Simulation summary

At the GGA-PBE level, Cd6Te5Se [P31m] (+1.6% biaxial strain in the (0001) plane) shows an a-axis length of 8.139 Å, a length of lattice vector c of 7.495 Å, a calculated density of 5.374 g cm⁻³, a mean nearest-neighbour distance of 2.810 Å, a d_min(Se–first shell) of 2.711 Å and a longest Se bond length in the first coordination shell of 2.734 Å.

According to GGA-PBEsol, Nb2CrSe4 [C2/m] (-1% uniaxial strain along [100]) (remark: doubtful) has an a-axis length of 13.19 Å, a unit-cell edge length b of 3.349 Å, a length of lattice vector c of 6.256 Å, a calculated density of 7.362 g cm⁻³, a mean nearest-neighbour distance of 2.474 Å and a d_min(Nb–first shell) of 2.550 Å. In the lab, Nb2CrSe4 (C2/m) shows a = 14.03, b = 3.481, c = 6.28 Å (diffraction, on the paper's own axes).

According to GGA-PBE, TiRu2Ag [Fm-3m] has an a-axis length of 6.234 Å, a calculated density of 9.811 g cm⁻³ and a mean nearest-neighbour distance of 2.699 Å.

At the GGA-PBEsol level, Sc2AlAs3 [P-6m2] shows an a-axis length of 3.781 Å, a length of lattice vector c of 9.558 Å, a calculated density of 4.794 g cm⁻³ and a mean nearest-neighbour distance of 2.693 Å.

According to GGA-PBEsol, Cd6S5Se [Cm] (biaxially strained by +3% in the (001) plane) has an a-axis length of 15.80 Å, a unit-cell edge length b of 4.284 Å, a length of lattice vector c of 9.536 Å, a calculated density of 4.889 g cm⁻³, a mean nearest-neighbour distance of 2.549 Å and a d_min(Se–first shell) of 2.629 Å.

At the r²SCAN level, Sn3Ge4Te7 [C2/m] (biaxially strained by +3% in the (010) plane) shows an a-axis length of 19.50 Å, a unit-cell edge length b of 4.279 Å, a length of lattice vector c of 10.99 Å, a calculated density of 6.018 g cm⁻³, a mean nearest-neighbour distance of 2.993 Å and a d_min(Ge–first shell) of 2.868 Å.

At the GGA-PBEsol level, Hf3Zr3CN5 [P2/m] shows an a-axis length of 5.581 Å, a unit-cell edge length b of 3.212 Å, a length of lattice vector c of 7.856 Å, a calculated density of 10.51 g cm⁻³, a mean nearest-neighbour distance of 2.254 Å and a lattice angle β of the conventional cell of 90.20 degrees.

According to GGA-PBEsol, Sc3Co2Si3 [Cmcm] (at 2.5 GPa) has an a-axis length of 3.872 Å, a unit-cell edge length b of 9.782 Å, a length of lattice vector c of 12.62 Å, a calculated density of 4.684 g cm⁻³, a mean nearest-neighbour distance of 2.435 Å and a d_min(Si–first shell) of 2.244 Å.

At the GGA-PBE level, OsRuAs4 [P2/m] shows an a-axis length of 5.478 Å, a unit-cell edge length b of 3.030 Å, a length of lattice vector c of 6.246 Å, a calculated density of 9.466 g cm⁻³, a mean nearest-neighbour distance of 2.465 Å and a lattice angle β of the conventional cell of 90.07 degrees.

At the GGA-PBEsol level, TiNbN2 [P-6m2] (+1% [0001] uniaxial strain) shows an a-axis length of 2.931 Å, a length of lattice vector c of 5.349 Å, a calculated density of 7.045 g cm⁻³, a mean nearest-neighbour distance of 2.149 Å, a d_min(Nb–first shell) of 2.172 Å and a longest Nb bond length in the first coordination shell of 2.172 Å.

At the GGA-PBE level, Tl4V2O7 [P-3m1] shows an a-axis length of 6.076 Å, a length of lattice vector c of 7.914 Å, a calculated density of 6.770 g cm⁻³, a mean nearest-neighbour distance of 2.019 Å, a d_min(V–first shell) of 1.704 Å and a longest V bond length in the first coordination shell of 1.814 Å. Measurements on it find a = 5.939, c = 7.732 Å (293 K, diffraction). Measurements on Tl4V2O7 (phase not stated) find a density of 8.21 g/cm³ (292 K).

According to GGA-PBEsol, MnZn3 [Pm-3m] (remark: not the ground state) has an a-axis length of 3.729 Å, a calculated density of 8.039 g cm⁻³ and a mean nearest-neighbour distance of 2.637 Å. In the lab, it shows a = 3.85 Å (L1_2, alpha, stable below 320 C).

At the GGA-PBEsol level, Ba3ZrSn2O9 [P-3m1] shows an a-axis length of 5.854 Å, a length of lattice vector c of 7.172 Å, a calculated density of 6.902 g cm⁻³ and a mean nearest-neighbour distance of 2.234 Å.

At the r²SCAN level, TaNb4N5 [Amm2] shows an a-axis length of 2.879 Å, a unit-cell edge length b of 2.951 Å, a length of lattice vector c of 25.55 Å, a calculated density of 9.526 g cm⁻³, a mean nearest-neighbour distance of 2.225 Å and a d_min(N–first shell) of 2.209 Å.

According to GGA-PBE, GaAlPSb [R3m] (biaxially strained by +2% in the (0001) plane) has an a-axis length of 4.216 Å, a length of lattice vector c of 20.21 Å, a calculated density of 3.995 g cm⁻³, a mean nearest-neighbour distance of 2.486 Å, a d_min(Sb–first shell) of 2.626 Å and a longest Sb bond length in the first coordination shell of 2.693 Å.

At the LDA level, VBC [P-6m2] (biaxially strained by +2.4% in the (11-20) plane) shows an a-axis length of 2.789 Å, a length of lattice vector c of 3.415 Å, a calculated density of 5.441 g cm⁻³, a mean nearest-neighbour distance of 1.819 Å, a d_min(B–first shell) of 1.589 Å and a longest B bond length in the first coordination shell of 1.603 Å.

At the r²SCAN level, pyrite-type RuS2 [Pa-3] shows an a-axis length of 5.632 Å, a calculated density of 6.142 g cm⁻³, a mean nearest-neighbour distance of 2.245 Å, a d_min(Ru–first shell) of 2.360 Å and a longest Ru bond length in the first coordination shell of 2.360 Å. Experiment gives RuS2 (Pa-3) a = 5.6 Å (pyrite, 298 K, X-ray diffraction) and a density of 6 g/cm³ (laurite, pyrite type).

At the GGA-PBE level, YTe [P6_3/mmc] shows an a-axis length of 4.242 Å, a length of lattice vector c of 7.617 Å, a calculated density of 6.057 g cm⁻³ and a mean nearest-neighbour distance of 3.102 Å.

According to GGA-PBEsol, TiSiO4 [P2] (+1.6% [010] uniaxial strain) has an a-axis length of 5.823 Å, a unit-cell edge length b of 5.416 Å, a length of lattice vector c of 9.214 Å, a calculated density of 2.399 g cm⁻³, a mean nearest-neighbour distance of 1.676 Å and a d_min(O–first shell) of 1.625 Å.

According to GGA-PBE, ScInGa2O6 [R3] has an a-axis length of 5.280 Å, a length of lattice vector c of 14.01 Å, a calculated density of 5.820 g cm⁻³, a mean nearest-neighbour distance of 1.990 Å, a d_min(Ga–first shell) of 1.959 Å and a longest Ga bond length in the first coordination shell of 2.155 Å.

According to GGA-PBEsol, SnGeSi2O8 [Pm] has an a-axis length of 4.362 Å, a unit-cell edge length b of 2.870 Å, a length of lattice vector c of 8.894 Å, a calculated density of 5.599 g cm⁻³, a mean nearest-neighbour distance of 1.835 Å and a lattice angle β of the conventional cell of 90.09 degrees.

According to GGA-PBE, SrCa3Hg2Sn2 [P-4m2] has an a-axis length of 5.535 Å, a length of lattice vector c of 7.733 Å, a calculated density of 5.932 g cm⁻³, a mean nearest-neighbour distance of 3.351 Å, a d_min(Sn–first shell) of 3.332 Å and a longest Sn bond length in the first coordination shell of 4.032 Å.

At the GGA-PBE level, Cu2NiSn [Cmcm] shows an a-axis length of 5.369 Å, a unit-cell edge length b of 9.619 Å, a length of lattice vector c of 4.330 Å, a calculated density of 9.044 g cm⁻³, a mean nearest-neighbour distance of 2.591 Å and a d_min(Ni–first shell) of 2.635 Å.

According to GGA-PBEsol, InAl2As3 [I-4m2] has an a-axis length of 4.113 Å, a length of lattice vector c of 17.42 Å, a calculated density of 4.436 g cm⁻³ and a mean nearest-neighbour distance of 2.493 Å.

At the PBE+U level, Na2Cr3BiO8 [R-3m] shows an a-axis length of 6.209 Å and a length of lattice vector c of 15.93 Å.

At the GGA-PBE level, a 2D sheet of MoTe2 shows an a-axis length of 3.488 Å, a unit-cell edge length b of 6.361 Å, a mean nearest-neighbour distance of 2.756 Å, a vertical distance between the top and bottom atoms of 4.162 Å, a d_min(Mo–first shell) of 2.716 Å and a longest Mo bond length in the first coordination shell of 2.883 Å.

At the r²SCAN level, AlBN2 [P3m1] shows an a-axis length of 2.841 Å, a length of lattice vector c of 18.68 Å, a calculated density of 3.348 g cm⁻³, a mean nearest-neighbour distance of 1.664 Å, a d_min(N–first shell) of 1.517 Å and a longest N bond length in the first coordination shell of 1.887 Å.

At the GGA-PBE level, FeCoNi [P3m1] shows an a-axis length of 2.499 Å, a length of lattice vector c of 6.194 Å, a calculated density of 8.600 g cm⁻³, a mean nearest-neighbour distance of 2.499 Å, a d_min(Ni–first shell) of 2.499 Å and a longest Ni bond length in the first coordination shell of 2.515 Å.

At the GGA-PBE level, Na5AgF6 [P2/m] (+0.8% [100] uniaxial strain) shows an a-axis length of 5.884 Å, a unit-cell edge length b of 3.337 Å, a length of lattice vector c of 8.278 Å, a calculated density of 3.441 g cm⁻³, a mean nearest-neighbour distance of 2.348 Å and a d_min(Ag–first shell) of 2.443 Å.

According to GGA-PBE, Cd2TeSe [P-4m2] (-1.5% biaxial strain in the (001) plane) has an a-axis length of 4.456 Å, a length of lattice vector c of 6.504 Å, a calculated density of 5.547 g cm⁻³, a mean nearest-neighbour distance of 2.728 Å, a d_min(Te–first shell) of 2.822 Å and a longest Te bond length in the first coordination shell of 2.822 Å.

According to GGA-PBE, hcp Al [P6_3/mmc] has an a-axis length of 2.857 Å, a length of lattice vector c of 4.706 Å, a calculated density of 2.695 g cm⁻³, a mean nearest-neighbour distance of 2.857 Å and a minimum nearest-neighbour distance for Al of 2.857 Å. In the lab, Al (Fm-3m) shows a density of 2.699 g/cm³ (298 K, hard drawn).

At the r²SCAN level, Hf3Zr5N8 [P-6m2] (-0.75% uniaxial strain along [0001]) shows an a-axis length of 3.171 Å, a length of lattice vector c of 21.68 Å, a calculated density of 9.707 g cm⁻³, a mean nearest-neighbour distance of 2.271 Å, a d_min(Hf–first shell) of 2.259 Å and a longest Hf bond length in the first coordination shell of 2.262 Å.